{"compound": "YHOSe", "space_group": "P21/m", "system": "(110) facet, 12.5 Å film", "method": "HISS", "calculated lowest direct band-gap energy E_dir [eV]": 2.990}
{"compound": "Ca2SiO4", "space_group": "C2/c", "system": "(010) facet, 11.0 Å film", "method": "PBEsol", "calculated lowest direct band-gap energy E_dir [eV]": 3.801}
{"compound": "As2OS2", "space_group": "P1", "method": "HSE06+D3", "calculated lowest direct band-gap energy E_dir [eV]": 2.186, "directionally averaged hole effective mass (harmonic mean) [m_e]": 0.632}
{"compound": "K2Pd3Te4", "space_group": "Fmmm", "system": "(001) facet, 13.5 Å film", "method": "revTPSS", "calculated lowest direct band-gap energy E_dir [eV]": 0.627}
{"compound": "Sc2GeTe4", "space_group": "P-1", "method": "PBEsol", "remark": "doubtful: it relaxed to a cell whose proportions differ from the given one's by over 8%", "calculated lowest direct band-gap energy E_dir [eV]": 0.580}
{"compound": "Na2CrO4", "space_group": "I-42m", "system": "(100) facet, 5.5 Å film", "method": "r2SCAN", "calculated lowest direct band-gap energy E_dir [eV]": 3.384}
{"compound": "quartz (SiO2)", "space_group": "P3221", "method": "r2SCAN+rVV10", "calculated lowest direct band-gap energy E_dir [eV]": 6.776, "lab value": "SiO2 (P42/mnm): optical gap 8.75 eV (single crystal, 290 K, optical absorption threshold)"}
{"compound": "InGaS2", "space_group": "Cm", "system": "sheet, 3 layers", "method": "HSE03", "calculated lowest direct band-gap energy E_dir [eV]": 2.743}